PET-OMat-S (machine-learned potential) predicts that CsMnC3N3 (Fm-3m) (-0.75% uniaxial strain along [111]) has an atomic volume of 16.1 Å³ per atom.

HSE06 predicts that Rh₂NiCuAl₄ (Amm2, no. 38) (at 10 GPa) has an atomic volume of 12.2 Å³ per atom.

r2SCAN predicts that In₃B₂As₅ (Imm2, no. 44) (+1.5% biaxial strain in the (100) plane) has an atomic volume of 22.1 Å³ per atom.

HSE06 gives CaCu₂GeSe₄ (I4̄, no. 82) an atomic volume of 24.9 Å³ per atom.

PET-OMAD-S (machine-learned potential) gives SrAgAl₃Ga₃ (P4mm, no. 99) an atomic volume of 20.0 Å³ per atom.

HSE06 predicts that CaNiO (P4₂/mmc, no. 131) has an atomic volume of 14.6 Å³ per atom.

PBEsol gives MnCoPt6Ni6 (Cm) an atomic volume of 12.9 Å³ per atom.

MACE-MPA-0 (machine-learned potential) predicts that MnFeCo₄Ga₂ (P4/mmm, no. 123) has an atomic volume of 11.8 Å³ per atom.

PET-MAD-S 1.6 (machine-learned potential) predicts that dhcp palladium has an atomic volume of 14.9 Å³ per atom. When Pd (Fm-3m) is measured, the volume is 14.75 Å³/atom (diffraction).

HSE06 predicts that Ga₆PAs₅ (C2, no. 5) has an atomic volume of 22.5 Å³ per atom.

r2SCAN predicts that Cs₃KO₈ (C2, no. 5) has an atomic volume of 20.8 Å³ per atom.

MACE-MPA-0+D3(BJ) (machine-learned potential) predicts that C₆F₁₅P (R3̄, no. 148) has an atomic volume of 13.8 Å³ per atom. Experimentally, C6F15P (R-3) has a volume of 12.85 Å³/atom (100 K, diffraction).

PET-OMat-S (machine-learned potential) gives cubic zirconium dioxide (Fm3̄m, no. 225) an atomic volume of 11.2 Å³ per atom. When it is measured, the volume is 10.99 Å³/atom (diffraction).

r2SCAN gives Zr4Te5S (C2/m) (-3% biaxial strain in the (010) plane) an atomic volume of 25.7 Å³ per atom.

r2SCAN gives pyrochlore-type lanthanum zirconate (-1.2% biaxial strain in the (111) plane) an atomic volume of 14.2 Å³ per atom. As measured, unstrained La2Zr2O7 (Fd-3m) has a volume of 14.26 Å³/atom (diffraction).

r2SCAN gives BaCu₂O₂ (I4₁/amd, no. 141) (+1% biaxial strain in the (001) plane) an atomic volume of 16.7 Å³ per atom. When unstrained BaCu2O2 (I41/amd) is measured, the volume is 16.48 Å³/atom (diffraction).